Calculated properties

Q: What does DFT-PBEsol give for FeCo6Pd (Pmm2)?
A: The density of electronic states g(E) within roughly 0.2 eV on either side of the Fermi level is 0.928 states/eV per atom, the near-EF spin polarization is -66.51 % and the largest on-site spin moment is 2.648 μB.

Q: What does PBEsol+DMFT give for FeNiPt2 (P-1)?
A: The max. long-lived d moment (PM state) is 2.708 μB and the max. d-shell μ_inst is 2.903 μB.

Task: estimate the AM05 result for MgLa2TiO6 (R-3).
Answer: theoretical Eg 3.25 eV

Q: What does MACE-MPA-0 (machine-learned potential) give for Hf2TaGe6 (C222)?
A: The softest optical mode frequency at q = 0 (negative if unstable) is 92.16 cm-1.

Q: What does PBE0 give for calcium fluorosilicate (CaSiF6) (R-3)?
A: The strong-absorption edge at α = 10 × 10⁴ cm⁻¹ is 11.42 eV, the reflectivity R(λ = 589 nm) is 2.130 %, the refractive index at 589 nm is 1.342, the Im(ñ) at 589 nm is 0.000, the refractive index at 193 nm is 1.382 and the Im(ñ) at 193 nm is 0.000.

Q: What does DFT-PBEsol give for K2NaUF6 (Fm-3m)?
A: The magnetization M is 0.28 μB/atom.

Q: What does DFT (LDA) give for Cd6HfO8 (Fm-3m) (at 2 GPa) (remark: doubtful: the gap is so narrow that the bands may be crossed or inverted)?
A: The theoretical Eg is 0.11 eV.

Q: What does DFT-r2SCAN give for Cu2InGa4 (C2/m) (-3% biaxial strain in the (100) plane)?
A: The average volume per atom is 16.7 Å3/atom.

Task: estimate the PET-OMAD-S+D3(BJ) (machine-learned potential) result for C6H16Al2Cl4N2 (P-1) (at 1.5 GPa).
Answer: average volume per atom 9.8 Å3/atom

Experimentally, Mo (phase not stated) has a band gap of 0 eV (a metal, no gap).
Task: estimate the HSEsol result for molybdenum (Mo) (I4/mmm).
Answer: theoretical Eg 0.00 eV

Q: What does DFT-r2SCAN give for monoclinic zirconium dioxide (+1.5% shear strain between [010] and [100])?
A: The CBM effective mass is 1.57 m₀.

Q: What does revTPSS give for InSc3N4 (Imm2)?
A: The average volume per atom is 13.9 Å3/atom.

Q: What does SevenNet-0 (machine-learned potential) give for Pt5Au3 (R-3m)?
A: The heat of formation is 0.06 eV atom⁻¹.

Q: What does mTASK give for NbI5 (P-1) (at 2 GPa)?
A: The theoretical minimum direct energy gap is 1.079 eV.

Q: What does DFT-r2SCAN give for SiGe (P-4m2) (+0.5% biaxial strain in the (100) plane)?
A: The average volume per atom is 21.5 Å3/atom.

Task: estimate the SevenNet-0 (machine-learned potential) result for Mg2Y3Sn (P-3m1) (-2.4% biaxial strain in the (0001) plane).
Answer: average volume per atom 26.7 Å3/atom

Q: What does DFT-PBEsol give for ScHfGa (P4/nmm)?
A: The average volume per atom is 20.4 Å3/atom.

Task: estimate the PET-OMAD-S (machine-learned potential) result for ZrPtSn2S8 (C2/m) (remark: without LO-TO splitting).
Answer: highest Γ-point phonon frequency 322 cm-1

Task: estimate the rVV10 result for C12H6Se6 (C2/c) (at 2 GPa) (remark: without LO-TO splitting).
Answer: highest Γ-point phonon frequency 3156 cm-1

Task: estimate the BEEF-vdW result for RhCo3Ag3Au (P-4m2).
Answer: magnetization M 0.76 μB/atom

Experimentally, UCoAs2 (P4/nmm) has a volume of 17.95 Å³/atom (diffraction).
Q: What does MACE-MPA-0 (machine-learned potential) give for UCoAs2 (P4/nmm)?
A: The average volume per atom is 17.8 Å3/atom.

In experiments on FeCo2Al (Heusler, Fm-3m), the saturation moment per atom is 1.3 μB (polycrystal, 4.2 K, SQUID magnetometry).
Task: estimate the DFT-PBEsol result for FeCo2Al (P4/mmm).
Answer: magnetization M 1.20 μB/atom

Task: estimate the DFT-r2SCAN result for La2AsN (P4/mmm).
Answer: lattice parameter along the a axis 4.112 angstrom, lattice constant c 5.838 angstrom, density 6.169 g/cm³ and average nearest-neighbor distance 2.908 angstrom

Q: What does r2SCANh give for Hf2Sn3S6Se4 (P3m1) (at 2 GPa)?
A: The theoretical Eg is 1.45 eV.